Computed values

Compound  Space group  System  Theory  Result  observed
ZnCdMgTe3  P3m1, No. 156  -  HSE06@PBE  calculated largest gap near EF 1.756 eV; calculated HOMO-LUMO energy gap ΔEHL 1.756 eV  -
alpha-quartz germanium dioxide  P3221, No. 154  N_{O}, dopant: N, 16.7%  PBE  calculated largest gap near EF 1.342 eV; calculated HOMO-LUMO energy gap ΔEHL 0.995 eV  undoped GeO2 (hexagonal, quartz type, P3121): band gap = 6.6 eV
Ge2SSe  R3m  -  LAK  calculated largest gap near EF 0.315 eV; calculated HOMO-LUMO energy gap ΔEHL 0.315 eV  Ge2SSe (alloy, Pnma): band gap = 1.28 eV (optical absorption)
GaS  -  Ge substituting for Ga in a sheet, 1 in 18  HSE06  calculated largest gap near EF 2.045 eV; calculated HOMO-LUMO energy gap ΔEHL 0.483 eV; total spin magnetic moment of the cell 1 Bohr magnetons; maximum atom-resolved spin moment 0.191 Bohr magnetons  -
ordered Ta1.5Nb0.5O5  Pm, No. 6  -  WC  calculated largest gap near EF 2.822 eV; calculated HOMO-LUMO energy gap ΔEHL 2.822 eV  -
Ga5BAs6  Pmm2, No. 25  Sb_{As} (site 4 of 4), 1-in-12 replacement  PBEsol  calculated largest gap near EF 0.232 eV; calculated HOMO-LUMO energy gap ΔEHL 0.232 eV  -
ScInN2  R-3m  -  HSE03  calculated largest gap near EF 1.942 eV; calculated HOMO-LUMO energy gap ΔEHL 1.942 eV  -
ordered GeS0.25Se0.75  Pm, No. 6  In_{Ge} (site 3 of 4), 1-in-16 replacement  r²SCAN+rVV10  calculated largest gap near EF 0.646 eV; calculated HOMO-LUMO energy gap ΔEHL 0.000 eV  GeS0.25Se0.75 (alloy, Pnma): band gap = 1.27 eV (nanostructure, diffuse reflectance)
GeS2  Ibam  under -2.4% of biaxial strain in the (001) plane  PBE0@PBE  calculated largest gap near EF 3.248 eV; calculated HOMO-LUMO energy gap ΔEHL 3.248 eV  unstrained GeS2 (amorphous): optical gap = 3.07 eV (298 K, Tauc gap)
SiH  P-3m1, No. 164  -  HSE06  calculated largest gap near EF 2.932 eV; calculated HOMO-LUMO energy gap ΔEHL 2.932 eV  -
PbSb2O6-type calcium metaantimonate  P-31m, No. 162  Ge_{Sb}, 1-in-16 replacement  revPBE+D3(BJ)  calculated largest gap near EF 2.816 eV; calculated HOMO-LUMO energy gap ΔEHL 0.000 eV  undoped CaSb2O6 (P-31m): band gap = 5.0 eV (powder, optical)
kesterite CZTS  -  Al_{Sn}, 1-in-4 replacement  PBE  calculated largest gap near EF 0.543 eV; calculated HOMO-LUMO energy gap ΔEHL 0.000 eV  -
orthorhombic calcium hydride  -  -  PBE  calculated largest gap near EF 3.016 eV; calculated HOMO-LUMO energy gap ΔEHL 3.016 eV  -
HfSi5C6  Pm, No. 6  N_{C} (site 2 of 6), 1-in-12 replacement  GFN1-xTB (tight binding)  calculated largest gap near EF 1.117 eV; calculated HOMO-LUMO energy gap ΔEHL 0.000 eV  -
SiO2 (silica)  P1, No. 1  Ag_{Si} (site 2 of 4), 1-in-8 replacement  HSE06@PBE  calculated largest gap near EF 3.719 eV; calculated HOMO-LUMO energy gap ΔEHL 0.799 eV; total spin magnetic moment of the cell 1 Bohr magnetons; maximum atom-resolved spin moment 0.150 Bohr magnetons  undoped SiO2 (amorphous, fused silica): band gap = 9.0 eV (298 K)
MoSBr  F-43m, No. 216  V_{S} (q = 0), 24-atom host supercell  HSE06@PBE  calculated largest gap near EF 1.642 eV; calculated HOMO-LUMO energy gap ΔEHL 1.642 eV  -